Computed values

formula & space group & case & theory & remark & volume [Å³/atom] & lab value \\
\hline
LaIrGa2 & Cmcm & - & HSE06 & - & 20.9 & - \\
rhombohedral BaNi3 & R-3m & (0001) plane strained biaxially by -1.5% & GGA-PBEsol & - & 18.2 & - \\
trigonal InAl5N5Sb & P3m1 & - & r²SCAN+rVV10 & - & 13.4 & - \\
tetragonal Ta2Ag9Ni & P4/mmm & - & HISS & doubtful & 17.6 & - \\
triclinic C16H22Br6F2N2Sn & P-1 & - & rev-vdW-DF2 & - & 12.6 & volume 12.91 Å³/atom (296 K, diffraction) \\
monoclinic NaLiMgZrSe4 & P2/m & under uniaxial strain of -0.5% in the [100] direction & HSE06 & - & 21.8 & - \\
Mo3PtS7Te & Pm & +2.4% uniaxial strain along [100] & GFN1-xTB (tight binding) & doubtful: it relaxed to a cell whose proportions differ from the given one's by over 8% & 19.1 & - \\
hexagonal InGaSSe & P63mc & - & r²SCAN+D3(BJ) & - & 25.4 & - \\